Q: What does PBE give for cubic BaZrO3 in Pm-3m?
A: The enthalpy of formation is -3.29 eV per atom.
When it is measured, the formation enthalpy is -1780 kJ/mol (cubic perovskite, powder, 298.15 K, emf third-law analysis combined with binary oxide data).

Task: estimate the HSE06@PBE result for a 2D slab of Bi2Se2Te.
Answer: computed smallest direct gap 1.904 eV